Simulation summary

At the GGA-PBEsol level, SnO2 (space group P1, triclinic) shows a volume of 26.9 Å³/atom. As measured, SnO2 (P42/mnm) has a volume of 11.97 Å³/atom (diffraction).
According to r2SCAN+rVV10, ordered In0.375Ga0.5Al0.125Sb (space group Pm, monoclinic) has a volume of 30.8 Å³/atom.
According to MACE-MPA-0 (machine-learned potential), TaCrAlC (space group P-3m1) (at 5 GPa) has a volume of 12.7 Å³/atom.
According to r²SCAN, ordered Mg0.5Zn0.5O (space group R-3m, rhombohedral) has a volume of 9.5 Å³/atom.
According to GGA-PBEsol, Pt5W2Ta3 (space group P4/mmm, tetragonal) (biaxial ε_∥ = -1.5%, (001) plane) has a volume of 15.3 Å³/atom.
According to LDA, cubic RbGeBr3 has a volume of 31.2 Å³/atom. Experimentally, RbGeBr3 (Pna21) has a volume of 34.80 Å³/atom (diffraction).
According to MACE-MPA-0 (machine-learned potential), LiAuSb (space group P4/nmm) (-1% biaxial strain in the (100) plane) has a volume of 22.8 Å³/atom.
According to revPBE, rhombohedral TiBaO3 (biaxial ε_∥ = -2%, (0001) plane) has a volume of 13.4 Å³/atom. Measurements on unstrained TiBaO3 (R3m) find a volume of 12.84 Å³/atom (diffraction).
According to PET-OMat-S (machine-learned potential), Zn2MgSe3 (space group Imm2, orthorhombic) (+3% axial strain in the [001] direction) has a volume of 24.9 Å³/atom.
At the GGA-PBE level, Ti2MgO4 (space group Fd-3m, cubic) (biaxial ε_∥ = -0.8%, (001) plane) shows a volume of 11.1 Å³/atom.
According to PET-MAD-S 1.6 (machine-learned potential), AlGaInN3 (space group P3m1, trigonal) has a volume of 12.4 Å³/atom.
According to GGA-PBEsol, Al2ZnSiN4 (space group Pm, monoclinic) has a volume of 10.4 Å³/atom.
According to PET-OMat-S (machine-learned potential), CoNiB (space group Ima2) (-1.6% biaxial strain in the (001) plane) has a volume of 8.5 Å³/atom.
At the GGA-PBE level, scheelite-type SrMoO4 (space group I41/a) shows a volume of 15.2 Å³/atom. Experimentally, it has a volume of 14.71 Å³/atom (diffraction).
According to PET-OMat-S (machine-learned potential), NiCoSi4 (space group P4/mmm, tetragonal) (-2% axial strain in the [001] direction) has a volume of 12.9 Å³/atom.
At the GGA-PBE level, Nb2P5 (space group Pnma, orthorhombic) (biaxial ε_∥ = +0.5%, (001) plane) shows a volume of 16.1 Å³/atom.
According to GGA-PBEsol, FeScO3 (space group R32) (remark: not the ground state) has a volume of 10.8 Å³/atom.
At the PET-OMAD-S (machine-learned potential) level, ordered InTe0.25Se0.5S0.25 (space group Fmm2, orthorhombic) (biaxial ε_∥ = -1%, (001) plane) shows a volume of 26.7 Å³/atom.
At the vdW-DF2 level, TaWN2 (space group Pmm2) (+3% biaxial strain in the (010) plane) shows a volume of 11.8 Å³/atom.
According to r²SCAN, ordered Sr0.5Ca0.5Hf0.5Zr0.5O3 (space group F-43m, cubic) (12 GPa) has a volume of 13.1 Å³/atom.
According to MACE-MPA-0 (machine-learned potential), Mn2CoFe (space group F-43m, cubic) has a volume of 11.1 Å³/atom.
According to PET-OMat-S (machine-learned potential), Cu2In5 (space group I4/mmm) (at 4 GPa) (remark: doubtful: it relaxed to a cell whose proportions differ from the given one's by over 8%) has a volume of 20.3 Å³/atom.
According to GGA-PBEsol, Pd6TaSc (space group P4/mmm, tetragonal) has a volume of 15.1 Å³/atom.
At the r²SCAN level, VTiC2 (space group R-3m, rhombohedral) (biaxial ε_∥ = +1%, (11-20) plane) shows a volume of 9.6 Å³/atom.
According to vdW-DF-cx, Bi2OSe2 (space group P4/nmm, tetragonal) has a volume of 24.4 Å³/atom.
At the LDA level, stannite Cu2ZnSiS4 (space group I-42m) shows a volume of 17.1 Å³/atom. Measurements on Cu2ZnSiS4 (Pmn21) find a volume of 18.26 Å³/atom (296 K, diffraction).
According to GFN1-xTB (tight binding), Ga3PAs2 (space group P3m1, trigonal) (-3% axial strain in the [1-100] direction) has a volume of 23.1 Å³/atom.
At the r²SCAN level, Pd shows a volume of 15.1 Å³/atom. Experiment gives Pd (Fm-3m) a volume of 14.71 Å³/atom (diffraction).
According to EAM (force field), CoTi (space group Pm-3m, cubic) (4 GPa) has a volume of 13.8 Å³/atom.
At the PBE+U level, Nb4Fe2Na2O13 (space group C2/m, monoclinic) shows a volume of 14.2 Å³/atom.
At the r²SCAN level, ordered Mn2In0.5Al0.5B2 (space group Cmmm, orthorhombic) shows a volume of 10.6 Å³/atom.
At the GGA-PBE level, MgH2MoO5 (space group P-1) (+1% uniaxial strain along [001]) shows a volume of 12.3 Å³/atom. As measured, unstrained MgH2MoO5 (P-1) has a volume of 11.79 Å³/atom (diffraction).